DFT results

Crystal	Space group	Case	Theory	Remark	Result	experiment
monoclinic Na2Pd3	C2/m, monoclinic	-	DFT (PBEsol)	-	length of lattice vector a 6.769 Å; b 8.849 Å; c lattice constant 4.433 Å; crystal density 6.044 g cm⁻³; average distance from each atom to its closest neighbor 2.693 Å; mean nearest-neighbour (NN) distance of palladium for a coordination number of 4 2.569 Å	-
monoclinic TeSe2	C2, monoclinic	uniaxial strain ε = +0.8% along [010]	HSE06+D3	-	length of lattice vector a 8.002 Å; b 4.412 Å; c lattice constant 5.202 Å; crystal density 5.165 g cm⁻³; average distance from each atom to its closest neighbor 2.440 Å; shortest Se–X distance (X in the first shell) 2.380 Å	-
CsNa2Bi	Pmmn	-1% uniaxial strain along [010]	HSE06 hybrid DFT	-	length of lattice vector a 5.514 Å; b 7.577 Å; c lattice constant 7.918 Å; crystal density 3.894 g cm⁻³; average distance from each atom to its closest neighbor 3.446 Å; shortest Na–X distance (X in the first shell) 3.230 Å	-
Ta2Nb2Ru	I4/mmm	-	DFT (PBEsol)	-	length of lattice vector a 3.197 Å; c lattice constant 16.26 Å; crystal density 12.96 g cm⁻³; average distance from each atom to its closest neighbor 2.762 Å	-
rhombohedral AlN	R3m, rhombohedral	uniaxial strain ε = +1.6% along [0001]	r2SCAN meta-GGA	-	length of lattice vector a 3.086 Å; c lattice constant 38.25 Å; crystal density 3.235 g cm⁻³; average distance from each atom to its closest neighbor 1.893 Å; shortest N–X distance (X in the first shell) 1.891 Å; distance from nitrogen to the furthest atom in its first coordination sphere 1.916 Å	unstrained AlN (hexagonal, P63mc): density 3.26 g/cm³ (theoretical)
orthorhombic YScIn2N4	Pmm2, orthorhombic	uniaxial strain ε = -1% along [001]	r2SCAN meta-GGA	-	length of lattice vector a 3.335 Å; b 4.740 Å; c lattice constant 6.483 Å; crystal density 6.796 g cm⁻³; average distance from each atom to its closest neighbor 2.301 Å; shortest N–X distance (X in the first shell) 2.278 Å	-
Al2SbBi	P-4m2	-	r2SCAN meta-GGA	-	length of lattice vector a 4.431 Å; c lattice constant 6.275 Å; crystal density 5.185 g cm⁻³; average distance from each atom to its closest neighbor 2.703 Å; mean nearest-neighbour (NN) distance of aluminum for a coordination number of 4 2.715 Å	-
monoclinic KHS	P2_1/m, monoclinic	(001) plane strained biaxially by -1.2%	r2SCAN meta-GGA	-	length of lattice vector a 4.302 Å; b 4.868 Å; c lattice constant 6.612 Å; crystal density 1.761 g cm⁻³; average distance from each atom to its closest neighbor 1.864 Å; shortest H–X distance (X in the first shell) 1.345 Å	KHS (P21/m): a = 4.306, b = 4.91, c = 6.538 Å (4 K, neutron powder diffraction, on the paper's own axes); unstrained KHS (B22, R-3m): density 1.71 g/cm³
triclinic LuMoO4Cl	P-1, triclinic	-	HSE06 hybrid DFT	-	length of lattice vector a 5.914 Å; b 6.451 Å; c lattice constant 6.895 Å; crystal density 5.192 g cm⁻³; average distance from each atom to its closest neighbor 1.952 Å	a = 5.914, c = 6.814 Å (on the paper's own axes)
orthorhombic BaCaZnS3	Cmcm, orthorhombic	-	r2SCAN meta-GGA	-	length of lattice vector a 4.081 Å; b 13.66 Å; c lattice constant 10.60 Å; crystal density 3.809 g cm⁻³; average distance from each atom to its closest neighbor 2.562 Å; mean nearest-neighbour (NN) distance of zinc for a coordination number of 4 2.380 Å	-
tetragonal Be4CdTe5	I-4m2, tetragonal	-	HSE06 hybrid DFT	-	length of lattice vector a 4.075 Å; c lattice constant 29.64 Å; crystal density 5.309 g cm⁻³; average distance from each atom to its closest neighbor 2.488 Å; shortest Be–X distance (X in the first shell) 2.446 Å; distance from beryllium to the furthest atom in its first coordination sphere 2.466 Å	-
orthorhombic ordered Ga0.4Al0.6P0.8As0.2	Imm2, orthorhombic	under 4 GPa pressure	HSE06 hybrid DFT	-	length of lattice vector a 3.844 Å; b 3.845 Å; c lattice constant 27.16 Å; crystal density 3.468 g cm⁻³; average distance from each atom to its closest neighbor 2.347 Å; shortest P–X distance (X in the first shell) 2.340 Å	-
orthorhombic CsPbBr3	-	uniaxial strain ε = -1.6% along [010]	r2SCAN meta-GGA	-	length of lattice vector a 9.940 Å; b 4.537 Å; c lattice constant 16.99 Å; crystal density 5.026 g cm⁻³; average distance from each atom to its closest neighbor 3.112 Å; shortest Cs–X distance (X in the first shell) 3.693 Å	CsPbBr3 (Pnma): a = 8.255, b = 11.759, c = 8.207 Å (diffraction, on the paper's own axes); unstrained CsPbBr3 (orthorhombic, Pnma): density 4.87 g/cm³ (300 K)
B1 InSe	-	-	r2SCAN meta-GGA	-	length of lattice vector a 5.869 Å; crystal density 6.367 g cm⁻³; average distance from each atom to its closest neighbor 2.935 Å; mean nearest-neighbour (NN) distance of indium for a coordination number of 6 2.935 Å	InSe (phase not stated): density 5560 kg/m³, or 5.56 g/cm³
rhombohedral Nb2Mo3	R-3m, rhombohedral	under 2 GPa pressure	r2SCAN meta-GGA	-	length of lattice vector a 4.513 Å; c lattice constant 13.91 Å; crystal density 9.615 g cm⁻³; average distance from each atom to its closest neighbor 2.740 Å; shortest Mo–X distance (X in the first shell) 2.730 Å; distance from molybdenum to the furthest atom in its first coordination sphere 2.802 Å	-
trigonal In2AlNSb2	P3m1, trigonal	under 6 GPa pressure	r2SCAN meta-GGA	-	length of lattice vector a 4.023 Å; c lattice constant 10.17 Å; crystal density 5.987 g cm⁻³; average distance from each atom to its closest neighbor 2.330 Å; shortest N–X distance (X in the first shell) 1.840 Å; distance from nitrogen to the furthest atom in its first coordination sphere 1.840 Å	-
BaTa2O6	P-31m	-	HSE06 hybrid DFT	-	length of lattice vector a 5.345 Å; c lattice constant 5.700 Å; crystal density 7.007 g cm⁻³; average distance from each atom to its closest neighbor 2.067 Å	BaTa2O6 (hexagonal, P6/mmm): density 7.65 g/cm³ (experimental density)
monoclinic ordered PbSe0.5Te0.5	C2/m, monoclinic	-	HSE06 hybrid DFT	-	length of lattice vector a 14.89 Å; b 4.484 Å; c lattice constant 7.757 Å; crystal density 8.085 g cm⁻³; average distance from each atom to its closest neighbor 3.137 Å; conventional unit cell angle β 99.93 °	-
orthorhombic Ta3Mn3Ir3Al2Tl	Imm2, orthorhombic	(001) plane strained biaxially by -0.75%	r2SCAN meta-GGA	-	length of lattice vector a 4.319 Å; b 12.96 Å; c lattice constant 6.231 Å; crystal density 14.69 g cm⁻³; average distance from each atom to its closest neighbor 2.603 Å; shortest Al–X distance (X in the first shell) 2.606 Å	-
Ni2CuAl	P4/mmm	-	r2SCAN meta-GGA	-	length of lattice vector a 3.665 Å; c lattice constant 3.335 Å; crystal density 7.705 g cm⁻³; average distance from each atom to its closest neighbor 2.478 Å	-
tetragonal VIr2Zn	P4/mmm, tetragonal	under 4 GPa pressure	r2SCAN meta-GGA	-	length of lattice vector a 2.814 Å; c lattice constant 6.801 Å; crystal density 15.44 g cm⁻³; average distance from each atom to its closest neighbor 2.601 Å; shortest Zn–X distance (X in the first shell) 2.650 Å; distance from zinc to the furthest atom in its first coordination sphere 2.814 Å	-
Mn3FeNi2	P4/mmm	-1.5% biaxial strain in the (110) plane	r2SCAN meta-GGA	-	length of lattice vector a 2.894 Å; c lattice constant 8.614 Å; crystal density 7.783 g cm⁻³; average distance from each atom to its closest neighbor 2.465 Å; shortest Ni–X distance (X in the first shell) 2.452 Å; distance from nickel to the furthest atom in its first coordination sphere 2.907 Å	-
InGa3As3N	Pm	-	r2SCAN meta-GGA	-	length of lattice vector a 6.339 Å; b 3.893 Å; c lattice constant 6.707 Å; crystal density 5.647 g cm⁻³; average distance from each atom to its closest neighbor 2.229 Å; conventional unit cell angle β 90.27 °	-
monoclinic AsOF	P2_1, monoclinic	-	rVV10	doubtful	length of lattice vector a 4.000 Å	-
orthorhombic VRh	Cmmm, orthorhombic	uniaxial strain ε = +0.8% along [001]	r2SCAN meta-GGA	-	length of lattice vector a 5.726 Å; b 6.677 Å; c lattice constant 2.810 Å; crystal density 9.511 g cm⁻³; average distance from each atom to its closest neighbor 2.480 Å; shortest V–X distance (X in the first shell) 2.329 Å	-
gamma′-GaSe	-	-	r²SCAN+D3(BJ)	-	length of lattice vector a 3.763 Å; c lattice constant 24.04 Å; crystal density 5.025 g cm⁻³; average distance from each atom to its closest neighbor 2.441 Å; minimum nearest-neighbour distance for Ga 2.422 Å	GaSe (hexagonal, layered): density 5.03 g/cm³
orthorhombic Cu2SnTe3	Imm2, orthorhombic	(001) plane strained biaxially by +1.6%	r2SCAN meta-GGA	-	length of lattice vector a 4.432 Å; b 13.19 Å; c lattice constant 5.965 Å; crystal density 5.985 g cm⁻³; average distance from each atom to its closest neighbor 2.623 Å; shortest Te–X distance (X in the first shell) 2.584 Å	Cu2SnTe3 (Imm2): a = 4.274, b = 12.833 Å (powder XRD, on the paper's own axes); unstrained Cu2SnTe3 (phase not stated): density 6.31 g/cm³ (X-ray)
triclinic AuGaTe2	P1, triclinic	(001) plane strained biaxially by -0.5%	r²SCAN+D3(BJ)	-	length of lattice vector a 4.317 Å; b 7.461 Å; c lattice constant 8.185 Å; crystal density 7.407 g cm⁻³; average distance from each atom to its closest neighbor 2.574 Å; shortest Au–X distance (X in the first shell) 2.502 Å	-
cubic Ru2Si	Fm-3m, cubic	under 12 GPa pressure	DFT (PBEsol)	-	length of lattice vector a 5.484 Å; crystal density 9.271 g cm⁻³; average distance from each atom to its closest neighbor 2.375 Å; shortest Si–X distance (X in the first shell) 2.375 Å; distance from silicon to the furthest atom in its first coordination sphere 2.375 Å; relative volume change -4.454 %	Ru2Si (Pnma) at ambient pressure: density 9.749 g/cm³ (X-ray)
RuPSe	P21/c	+0.75% biaxial strain in the (001) plane	r2SCAN meta-GGA	-	length of lattice vector a 5.980 Å; b 5.994 Å; c lattice constant 6.009 Å; crystal density 7.032 g cm⁻³; average distance from each atom to its closest neighbor 2.404 Å; shortest P–X distance (X in the first shell) 2.402 Å	unstrained RuPSe (arsenopyrite type, P21/c): density 7.14 g/cm³ (298 K, X-ray density)
tetragonal SrPtGe3	I4mm, tetragonal	under 5 GPa pressure	r2SCAN meta-GGA	-	length of lattice vector a 4.431 Å; c lattice constant 9.980 Å; crystal density 8.484 g cm⁻³; average distance from each atom to its closest neighbor 2.623 Å; mean bond length between the Pt site and its 5 nearest neighbours 2.470 Å	SrPtGe3 (BaNiSn3 type, I4mm) at ambient pressure: a = 4.486, c = 10.136 Å (powder, X-ray Rietveld refinement)
orthorhombic Al2STe2	Imm2, orthorhombic	-	r2SCAN meta-GGA	-	length of lattice vector a 4.146 Å; b 12.07 Å; c lattice constant 5.927 Å; crystal density 3.822 g cm⁻³; average distance from each atom to its closest neighbor 2.379 Å; mean nearest-neighbour (NN) distance of tellurium for a coordination number of 3 2.658 Å	-